Simulation summary

As measured, PdMn (Pm-3m) has a volume of 15.63 Å³/atom (diffraction). According to PBEsol, B2 PdMn (space group Pm-3m, cubic) (remark: not the ground state) has a volume of 14.5 Å³ per atom.
Experimentally, CsI (Pm-3m) has a highest zone-centre phonon of 63.7 cm⁻¹ (give or take 1.7). According to PBE, cubic cesium iodide (remark: without LO-TO splitting) has a highest zone-center phonon of 46 cm⁻¹.
At the PET-OMat-S (machine-learned potential) level, Zr2SbSi3 (space group C2/m, monoclinic) shows a lowest optical phonon at the zone centre (negative if imaginary) of 87.55 cm⁻¹.
According to TPSS, CdZnTe2 (space group P3m1, trigonal) has a volume of 32.5 Å³ per atom.
Experimentally, Mg2SiO4 (Pnma) has an optical gap of 8.4 eV (optical absorption and reflectivity). At the GW (G0W0@PBE) level, magnesium orthosilicate (space group I4/mmm, tetragonal) shows a calculated band gap of 5.78 eV.
At the BLYP level, MgZnO2 (space group P3m1) shows a lowest optical phonon at the zone centre (negative if imaginary) of 133.1 cm⁻¹.
At the PBE+D3(BJ) level, CsRbCl2 (space group P4/mmm) shows a formation energy of -2.08 eV per atom.
Experimentally, MgGeP2 (sphalerite, F-43m) has a band gap of 2.0 eV. At the HSE06@PBE level, MgGeP2 (space group Pna21) shows a calculated band gap of 2.10 eV.
At the PBEsol level, TaNbAl6 (space group P4/mmm, tetragonal) shows a volume of 15.6 Å³ per atom.
According to rigid-ion Morse (force field), Ge2SnSiO8 (space group Immm, orthorhombic) (remark: without LO-TO splitting) has a highest zone-center phonon of 1001 cm⁻¹.
In experiments on RuAl (Pm-3m), the shear modulus is 106 GPa (polycrystal, experimental column of Table 8) and the Young's modulus is 271 GPa (polycrystal, experimental column of Table 8). According to optB88-vdW, B2 ruthenium aluminide (space group Pm-3m, cubic) has a density of states within about 0.2 eV of the Fermi level of 0.815 states/eV per atom, a mean Fermi velocity of 5.466 10⁵ m/s, a shear modulus (Hill average) of 101.7 GPa, a Young's modulus (Hill average) of 260.6 GPa, an elastic constant C11 of 312.0 GPa and an elastic constant C12 of 142.5 GPa.
At the PBEsol level, B2AsSb (space group P3m1, trigonal) (-1.6% isotropic strain within the (0001) plane) shows a volume of 15.3 Å³ per atom.
According to WC, NaBaTiNbO6 (space group F-43m) (remark: doubtful: it includes the strain energy of another functional's geometry) has a formation energy of -2.87 eV per atom.
At the MACE-MPA-0+D3(BJ) (machine-learned potential) level, sodium metaphosphate (space group R-3c, rhombohedral) shows a lowest optical phonon at the zone centre (negative if imaginary) of 86.79 cm⁻¹.
When MgSiO3 (P21/c) is measured, a = 9.604, b = 8.81, c = 5.175 Å (293 K, powder X-ray diffraction, on the paper's own axes). When unstrained MgSiO3 (clinoenstatite, P21/c) is measured, the density is 3.19 g/cm³. At the PBEsol level, low clinoenstatite magnesium metasilicate (+3.6% uniaxial deformation along [100]) shows a lattice constant a of 9.733 Å, a lattice constant b of 8.716 Å, a lattice constant c of 5.145 Å, a density of 3.148 g/cm³, a mean distance to the nearest neighbour of 1.705 Å and a shortest distance from O to its first shell of neighbours of 1.600 Å.
At the SCAN level, C15 HfW2 (space group Fd-3m, cubic) (remark: doubtful: it includes the strain energy of another functional's geometry) shows a formation energy of -0.16 eV per atom.